First-principles data

Task: estimate the PBEsol+D3(BJ) result for a sheet of Bi3SbTe6 [Cm] (1 layer) (remark: doubtful: it includes the strain energy of another functional's geometry).
Answer: enthalpy of formation -0.03 eV per atom

Task: estimate the PBE result for a slab model of the (11-20) surface of ZnSiCS (about 8 Å thick (on the ordered crystal's own axes), with Te for the outermost S).
Answer: electron affinity χ 3.83 eV

Task: estimate the PBE result for hexagonal LuSc7Te [P-6].
Answer: electronic density of states near the Fermi level (within about 0.4 eV) 1.185 states/eV per atom, highest Gamma-point phonon wavenumber of the calculated cell 235.3 1/cm and enthalpy of mixing ΔH_mix from the P-62m end members Lu8Te and Sc8Te 10.65 meV/atom

Task: estimate the LDA result for a neutral molybdenum vacancy in tetragonal molybdenum disilicide (27-atom cell).
Answer: electronic density of states near the Fermi level (within about 0.4 eV) 0.141 states/eV per atom

Q: What does PBEsol give for a lead-on-lithium substitution (next to 4 Bi and 4 Li) in cubic lithium bismuthide [Fm-3m] (1 in 24)?
A: The a-axis lattice constant is 6.784 Å, the average distance from the dopant site to its 8 nearest neighbors is 3.130 Å and the relative change in volume per atom is 6.066 %.

Q: What does PBEsol0 give for an arsenic-on-selenium substitution (next to 3 Al) in orthorhombic zinc aluminum selenide (ZnAl2Se4) [Ama2] (12.5% As)?
A: The theoretical maximum gap around the Fermi energy is 1.338 eV and the theoretical energy separation between the highest filled and lowest empty states is 0.000 eV.
Experimentally, undoped ZnAl2Se4 (I-4) has a band gap of 3.52 eV (13 K, optical energy gap).

Task: estimate the LDA result for an oxygen-on-chlorine substitution in cubic cesium hexachlorotitanate (Cs2TiCl6) [Fm-3m] (1 in 24) (remark: doubtful: the cell isn't fully relaxed).
Answer: net μ_spin per cell 0.000 μB and largest local magnetic moment (spin contribution) 0.000 μB

Task: estimate the PBE result for Sr5SbP2O12 [P2/m] (remark: doubtful: the cell and its end members may not have kept one structure).
Answer: enthalpy of mixing ΔH_mix from the P-1 end members Sr5Sb3O12 and Sr5P3O12 -46.66 meV/atom

Task: estimate the PBEsol result for Ti substituting for Nb in AlB2-type NbB2 [P6/mmm] (1 in 8).
Answer: substitution energy E_sub -1.14 eV

Task: estimate the PET-MAD-S 1.6 (machine-learned potential) result for a (010)-oriented surface of příbramite (copper antimony diselenide) (6.1 Å film).
Answer: surface energy per unit area 0.32 J/m²

Task: estimate the r2SCAN result for a slab model of the (110) surface of MgAg2La (about 10 Å thick (on the ordered crystal's own axes), with Pb for the outermost La).
Answer: work function φ 3.69 eV

Task: estimate the PBE result for monoclinic Y2ScAlN4 [Cm].
Answer: bulk modulus B_0 111 GPa